Within PBEsol, the (100) facet of RuO₂ (P4₂/mnm) (8.9 Å film) is found to have a near-Fermi-level density of states (DOS, window half-width ≈ 0.2 eV) of 0.551 states/eV per atom. Within HSE06@PBE, the (110) facet of LiInO₂ (I4₁/amd) (9.2 Å film) is found to have a calculated smallest direct gap of 3.050 eV. Within PBE, the (110) facet of Na₂S (Fm3̄m) (20.3 Å film) (remark: doubtful: it includes the strain energy of another functional's geometry) is found to have a surface formation energy of 0.39 J/m^2. Within PBEsol, a carbon-for-nitrogen substitution (C(N)) (next to 2 Sc and 4 Y) in YScN₂ (C2/m) (25% C) (remark: doubtful) is found to have a total magnetization of the cell of 0.133 μB and a maximum site-projected spin moment of 0.041 μB. Within PBE0@PBE, a sheet of SnPS₃ (R3̄) (1 layer) is found to have a calculated bandgap energy of 2.98 eV. Within LDA, a neutral nitrogen interstitial (Nᵢ) in In₃GaAl₂N₆ (P1) (24-atom cell) (remark: doubtful: the moment doesn't fit the electron count, so bands are partly filled on this k-mesh) is found to have a calculated energy of the lowest unoccupied state relative to the highest occupied state of 0.000 eV. Al₅GaAs₆ (P31m) was studied in GFN1-xTB (tight binding), where its average volume per atom equals 22.0 Å³/atom. Within HSE06@PBE, the (010) facet of beta-Ga₂Se₃ (17.5 Å film) is found to have a valence band maximum below the vacuum level of 5.90 eV. A neutral gold vacancy (V(Au)) (next to 12 Au) in CrAu₇ (Fm3̄m) (32-atom cell) was studied in PBEsol, where its near-Fermi-level density of states (DOS, window half-width ≈ 0.4 eV) equals 0.358 states/eV per atom, its electron spin polarization in an energy window around E_F equals 12.58 %, its total magnetization of the cell equals 17.68 μB and its maximum site-projected spin moment equals 3.709 μB. A sheet of SnCuO2 (P4mm) (2 layers) was studied in PBE+D3(BJ) (remark: doubtful), where its workfunction equals 4.97 eV. Cr12CdHgGe2 (Fm-3) was studied in PBEsol, where its average volume per atom equals 12.4 Å³/atom. MgZnAl₄O₈ (F4̄3m) was studied in PBE, where its G_VRH equals 99.67 GPa, its VRH Young's modulus equals 253.6 GPa, its highest Γ-point phonon frequency of the simulation cell equals 737.4 1/cm, its alloy formation enthalpy from the Fd3̄m parent compounds ZnAl₂O₄ and MgAl₂O₄ equals -1.635 meV atom⁻¹, its ν_VRH equals 0.272 and its aggregate compressional wave velocity V_P equals 8.963 km s⁻¹. fergusonite YNbO₄ was studied in PET-OMat-S (machine-learned potential), where its average volume per atom equals 12.7 Å³/atom. In experiments on YNbO4 (C2/c), the volume is 12.22 Å³/atom (diffraction). Within r²SCAN, Mg₄AsBrCl₄ (Amm2) is found to have an average bond length from Br to its 3 closest atoms of 2.686 Å. Within HSE06@PBE, LaYAl₂O₆ (R32) is found to have a calculated largest spacing between adjacent energy levels near the Fermi level of 6.688 eV and a calculated energy of the lowest unoccupied state relative to the highest occupied state of 6.688 eV. Within PBE, BaCa₅ (C2/m) is found to have a frequency of the lowest Γ-point optical mode (negative values denote imaginary frequencies) of 52.97 1/cm. The (100) facet of RuPdGeSi (P2₁) (14.4 Å film) was studied in LDA (remark: doubtful: it includes the strain energy of another functional's geometry), where its surface formation energy equals 1.70 J/m^2. InGa₃Se₄ (Cm) was studied in HSE06@PBE, where its calculated bandgap energy equals 1.22 eV. LaSi2TaO8 (I-4m2) was studied in SevenNet-0+D3(BJ) (machine-learned potential), where its G_VRH equals 64.04 GPa, its VRH Young's modulus equals 172.8 GPa, its elastic tensor component C11 equals 349.4 GPa, its elastic tensor component C12 equals 67.48 GPa, its elastic tensor component C13 equals 128.1 GPa and its elastic tensor component C33 equals 390.0 GPa. Within PBEsol, the (112̄0) facet of CdZnO₂ (P3m1) (10.1 Å film) is found to have a surface formation energy of 0.72 J/m^2. Within LDA, a neutral sulfur vacancy (V(S)) (site 1 of 4) in a sheet of Mo₃S₄Te₂ (27-atom cell) (remark: doubtful) is found to have an EA of 4.10 eV. The (110) facet of Au₃CuIn₂ (P4mm) (5.0 Å film) was studied in PBEsol, where its workfunction equals 4.63 eV. The (010) facet of alumotantite (AlTaO₄) (5.6 Å film) was studied in SevenNet-0 (machine-learned potential), where its surface formation energy equals 0.72 J/m^2. ZrTa₂C₃ (C2/m) was studied in PBEsol, where its lattice constant a equals 16.56 Å, its unit-cell edge length b equals 3.190 Å, its c lattice constant equals 5.523 Å and its conventional-cell β equals 109.4 degrees. A zinc-for-gallium substitution (Zn(Ga)) in In₂GaAlSb₄ (Pmm2) (1 in 4) was studied in PBEsol, where its lattice constant a equals 4.444 Å, its unit-cell edge length b equals 8.927 Å, its c lattice constant equals 6.351 Å, its average distance from the impurity site to the 4 nearest atoms equals 2.630 Å and its atomic volume change ΔΩ/Ω_0 equals -0.426 %. Within RPBE+D3, the (112̄0) facet of trigonal SrGe₂ (8.2 Å film) is found to have a workfunction of 3.39 eV. Within PET-OMat-S (machine-learned potential), FeW₇Ni₂ (Amm2) is found to have an average volume per atom of 14.6 Å³/atom. The (001) surface of AlN (Fm-3m) (8.1 Å film) was studied in r²SCAN (remark: doubtful: it includes the strain energy of another functional's geometry), where its surface formation energy equals 1.60 J/m^2. A (0001) film of Fe (about 10 Å thick, with Co for the outermost Fe) was studied in LDA (remark: doubtful), where its near-Fermi-level density of states (DOS, window half-width ≈ 0.2 eV) equals 1.073 states/eV per atom, its electron spin polarization in an energy window around E_F equals -7.10 % and its maximum site-projected spin moment equals 1.544 μB. Neutral antisite cobalt on the silicon sublattice (Co(Si)) (4-fold site) in CoNiSi₄ (R3̄m) (24-atom cell, from the pure elements) was studied in PET-OMat-S (machine-learned potential), where its E_f equals 0.91 eV. The (100) facet of Ni₂InBi (Pmn2₁) (6.0 Å film) was studied in r²SCAN, where its near-Fermi-level density of states (DOS, window half-width ≈ 0.2 eV) equals 0.638 states/eV per atom. Within PBEsol, N substituting for C (site 1 of 2) in TaC (P63mc) (1 in 16) (remark: doubtful: it includes the strain energy of another functional's geometry) is found to have a substitution energy of -2.01 eV.